[PW91] Fe₂Co₃(0 0 1) slab (space group I4/mmm), 14.2 Å film: calculated band gap = 0.00 eV
[PBE0@PBE] indium monosulfide (InS) (space group P6₃/mmc) (remark: doubtful: the k-mesh, or the interpolation on it, may be too coarse): calculated band gap = 2.28 eV; vs experiment: InS (orthorhombic, Pnnm): band gap = 2.07 eV (4.2 K)
[r2SCAN+rVV10] CrTe, (10-10) film, about 10 Å thick, with Se for the outermost Te: calculated band gap = 0.00 eV
[HSE06@PBE] mercury selenide (HgSe) (space group P3₂21): calculated band gap = 1.51 eV; vs experiment: HgSe (F-43m): band gap = 0.0 eV (zero-gap material)
[revTPSS] Zr₃TaC₄ (space group Pm-3m): calculated band gap = 0.00 eV
[revPBE] ε-iron(10-10) slab, 4.3 Å film (remark: doubtful): calculated band gap = 0.00 eV; vs experiment: bulk Fe (phase not stated): band gap = 0 eV (a metal, no gap)
[HSE06@PBE] Sn₄SSe₂Te (space group Pm), 2D sheet, 2 layers: calculated band gap = 0.86 eV
[PBE+D3(BJ)] GeSiC(0 1 0) slab (space group Imm2), 6.8 Å film: calculated band gap = 0.00 eV
[DFT (PBE)] LiTiO₂ (space group I4₁/amd): calculated band gap = 0.00 eV
[r2SCAN+D4] ordered Ga₀.₅Al₀.₅As (space group P3m1): calculated band gap = 1.27 eV
[DFT-LDA] IrPd₃(10-10) slab (space group P-3m1), 4.7 Å film: calculated band gap = 0.00 eV
[rVV10] L10 NiFe(1 1 0) slab, 10.5 Å film: calculated band gap = 0.00 eV
[LAK] Sn3PtSe8 (space group C2/m), sheet, 2 layers: calculated band gap = 1.27 eV
[DFT (PBE)] Hf2NbN3 (space group P-3m1), (10-10) surface, 11.0 Å film: calculated band gap = 0.00 eV
[hybrid DFT (HSE06)] Ga3AlN3P (space group Cm), (010) surface, 6.7 Å film: calculated band gap = 2.67 eV
[optB88-vdW] WNb, film, in (100) orientation,, about 10 Å thick, with Ta for the outermost Nb: calculated band gap = 0.00 eV
[HSE06@PBE] wurtzite gallium phosphide(11-20) slab (space group P6₃mc), 9.6 Å film: calculated band gap = 2.27 eV; vs experiment: GaP (P63mc): band gap = 2.19 eV (nanostructure, film, 10 K, photoluminescence excitation)
[hybrid DFT (HSE06)] Ge₂Sc₂Se₂Te₃(0 1 0) slab (space group Cm), 5.7 Å film: calculated band gap = 1.88 eV
[DFT-LDA] GeBi₂Te₄ (space group R3m), 2D sheet, 1 layer: calculated band gap = 0.37 eV; vs experiment: bulk GeBi2Te4 (R-3m): band gap = 0.2 eV
[DFT (PBEsol)] SnGeSi₄(0 1 0) slab (space group Imm2), 12.0 Å film, hydrogen-capped: calculated band gap = 0.38 eV
[DFT (PBEsol)] ordered Ga₀.₇₅Al₀.₂₅Sb(0 1 0) slab (space group Cm), 4.3 Å film: calculated band gap = 1.02 eV
[PBEsol+D3(BJ)] chalcopyrite CuGaTe2 (space group I-42d), (110) surface, 8.5 Å film: calculated band gap = 0.92 eV; vs experiment: bulk CuGaTe2 (chalcopyrite, I-42d): band gap = 1.24 eV
[DFT (PBEsol)] gallium selenide (GaSe) (space group I4/mcm): calculated band gap = 0.00 eV; vs experiment: GaSe (layered): band gap = 2.05 eV (300 K, direct)
[PBE0@PBE] InN, (10-10) film, about 12 Å thick, with Ga for the outermost In: calculated band gap = 1.47 eV
[DFT (PBE)] α-PbO2-type tin dioxide(0 0 1) slab (space group Pbcn), 5.3 Å film: calculated band gap = 0.81 eV; vs experiment: SnO2 (Pbcn): band gap = 3.74 eV (film, optical transmission)
[DFT (PBEsol)] Na2Se3 (space group Cmc21): calculated band gap = 0.49 eV
[rev-vdW-DF2] InSb₂Ga₆Al₃P₁₂ (space group C2): calculated band gap = 0.00 eV
[HSE06@PBE] Bi2Sb2S3TeSe2 (space group Pm): calculated band gap = 0.85 eV
[HSE06@PBE] ordered Sn₀.₅Si₀.₅O₂ (space group P2₁/c): calculated band gap = 3.99 eV
[DFT (PBEsol)] InGa₃Te₂SeS, 2D sheet: calculated band gap = 1.07 eV
[DFT (r2SCAN)] CoCuSi₂, film, in (010) orientation,, about 11 Å thick (on the ordered crystal's own axes), with Au for the outermost Cu: calculated band gap = 0.00 eV
[WC] Zr, (111) film, about 10 Å thick, with Ta for the outermost Zr: calculated band gap = 0.00 eV